Simulation summary

formula & symmetry & case & functional & result & measured \\
\hline
Sr3MgTa2O9 & P-3m1 & (01-12) surface & the study of adsorption in HSE06 (starting from r2SCAN's structures) & adsorption energy of OH by HSE06 1.13 eV & - \\
orthorhombic Ag2SSe2Sn & Cmc21 & - & HSE06+D3 & magnetic moment 0.00 μB/atom & - \\
rhombohedral N2TaY & R-3m & - & r²SCAN & density 10.17 g/cm³; energy above competing phases 110 meV/atom; cohesive energy 6.96 eV/atom; states at Fermi level 0.32 per eV per atom & - \\
YHf5N6 & C2/m & - & r²SCAN & formation energy -1.90 eV/atom & - \\
orthorhombic MgZr8(111) & Cmcm & - & r²SCAN & surface energy 1.74 J/m2 & - \\
tetragonal CuNb5(110) & P4/mmm & - & r²SCAN & surface energy 2.29 J/m2 & - \\
hexagonal N4Sc3Ta & P63/mmc & - & r²SCAN & volume 11.0 Å³/atom & - \\
monoclinic Cu47MnSn16 & Cm & - & r²SCAN & density 9.09 g/cm³; energy above competing phases 33 meV/atom; cohesive energy 3.70 eV/atom; states at Fermi level 0.25 per eV per atom & - \\
orthorhombic MgNi2O3 & Immm & - & r2SCAN+U & magnetic moment 0.00 μB/atom & - \\
tetragonal silver orthosilicate & P42/n & - & r2SCAN+rVV10 & volume 14.2 Å³/atom & volume = 14.75 Å³/atom (diffraction) \\
tetragonal Bi2OSe2(001) & P4/nmm & atoms: as cut & HSE06, as a correction to r2SCAN+rVV10 & ionisation energy by HSE06 5.32 eV; electron affinity by HSE06 4.30 eV & - \\
monoclinic Bi4Sb3Te & Pm & - & r2SCAN+rVV10 & magnetic moment 0.00 μB/atom & - \\
tetragonal Te5Y2 & P4/nmm & - & r²SCAN & volume 31.0 Å³/atom & - \\
tetragonal Cu2GeMgSe4(001) & I-42m & - & HSE06, as a correction to r2SCAN+rVV10 & ionisation energy by HSE06 at the most stable face 5.41 eV; electron affinity by HSE06 3.97 eV & - \\
ZrSi2-type Ge2Lu & - & - & r²SCAN & volume 20.0 Å³/atom & - \\
V3Cu2 & I4/mmm & (001) surface & RPBE & adsorption energy of H by RPBE -0.33 eV; adsorption energy of N by RPBE -1.01 eV; adsorption energy of H less that of N by RPBE 0.68 eV & - \\
orthorhombic ordered In0.5Al0.5N & Pna21 & - & HSE06 & calculated least direct gap 2.81 eV & In0.5Al0.5N (alloy, wurtzite, P63mc): optical gap = 2.56 eV (film, sputtered on sapphire, degenerate n-type 10^20-10^21 cm-3, Burstein-Moss shifted) \\
tetragonal carbon ditelluride & I-42d & - & r2SCAN+rVV10 & magnetic moment 0.00 μB/atom & - \\
tetragonal CaGdMg2(102) & P4/mmm & - & r2SCAN+rVV10 & surface energy 0.90 J/m2 & - \\
tetragonal InMn2Pd5 & P4/mmm & - & r²SCAN & volume 15.4 Å³/atom & - \\
monoclinic Ag3GePd6(31-1) & P21/m & - & RPBE & adsorption energy of whole O2 in RPBE -0.36 eV & - \\
tetragonal F6GaLiMg & P42nm & - & r2SCAN+rVV10 & volume 10.4 Å³/atom & - \\
tetragonal Ta5W3(110) & P4/mmm & - & r2SCAN+rVV10 & surface energy 3.21 J/m2 & - \\
tetragonal CoSb2Ti5(100) & I4/mcm & - & r²SCAN & surface energy 1.19 J/m2 & - \\